Calculated properties

compound, symmetry, system, experiment, theory, remark, result
Zn4SeTe3, Pmm2, -, -, r2SCAN, -, lowest optical phonon at the zone centre (negative if imaginary) 51.22 cm⁻¹; mean lattice thermal conductivity at 300 K 11.15 W/(m K); mean lattice thermal conductivity at 300 K with a single isotope of each element 11.56 W/(m K)
monoclinic B2Al2PAs3, Cm, -, -, mTASK, -, hole mass (harmonic mean over directions) 0.325 m_e
cubic WRu2Cu, Fm-3m, -, -, PET-OMAD-S (machine-learned potential), -, volume 13.6 Å³/atom
rhombohedral NaIrS2, R3m, -, -, PBEsol, -, mean electron effective mass 0.34 m_e
orthorhombic RbNa2F3, Immm, -, -, HSE06, -, calculated band gap 7.73 eV
LuAuGe, P63mc, -2% uniaxial strain along [1-100], -, r2SCAN, -, calculated band gap 0.00 eV
orthorhombic YOF, Pnma, -, YOF (R-3m): band gap = 7.2 eV (powder), B1WC, -, calculated band gap 7.12 eV
NiIn2, P4/mmm, -, -, LDA (VWN), -, density of states within about 0.2 eV of the Fermi level 0.530 states/eV per atom; mean Fermi velocity 7.218 10⁵ m/s
tetragonal ZrTiSb, P4/nmm, -, -, PET-MAD-S 1.6 (machine-learned potential), without LO-TO splitting, highest zone-center phonon frequency 286 cm-1
CaScLi2Ga2, P-3m1, "+4.5% biaxial strain in the (0001) plane, other dimensions held", -, r2SCAN, without LO-TO splitting, highest zone-center phonon frequency 348 cm-1
monoclinic Cu2CdSnSeTe3, Cm, uniaxially strained by -3% along [010], -, MACE-MPA-0 (machine-learned potential), -, volume 29.4 Å³/atom
tetragonal Mg3Sc2Au2Zn, P-4m2, -, -, PBEsol, without LO-TO splitting, highest zone-center phonon frequency 307 cm-1